tetragonal HfSiO4 (I-4m2)
functional: PBE0@PBE
computed band gap: 6.55 eV
observed: HfSiO4 (amorphous): band gap = 6.0 eV

β-GaCo (110) surface, 4.1 Å film
functional: DFT (PBEsol)
remark: doubtful: it includes the strain energy of another functional's geometry
surface energy: 1.96 J/m²

Sc2O3 (P-3m1), (0001) surface, 11.1 Å film
functional: HSE06 hybrid DFT
computed band gap: 5.67 eV
observed: bulk Sc2O3 (Ia-3): optical gap = 5.65 eV (polycrystal, Tauc analysis of the UV absorption edge)

Ba3Al2Si2, film with its surfaces parallel to the (010) planes, about 10 Å thick, with La for the outermost Ba
functional: r2SCAN meta-GGA
work function: 3.03 eV

NaHS (P21/m), (100) surface, 11.3 Å film
functional: r2SCAN meta-GGA
distance between the film's outermost nuclei: 9.614 Å
shortest distance between two atoms: 1.345 Å

trigonal HfZrTi2Se8 (P3m1)
functional: DFT-LDA
density of states within about 0.4 eV of the Fermi level: 0.320 states/eV per atom

AlCu (R-3m), (11-20) surface, 8.2 Å film
functional: PET-OMat-S (machine-learned potential)
surface energy: 1.24 J/m²

hexagonal MoN (10-10) surface (P63/mmc), 7.4 Å film
functional: DFT (PBEsol)
mean distance to the nearest neighbour: 2.102 Å
distance between the film's outermost nuclei: 6.259 Å
shortest distance between two atoms: 2.085 Å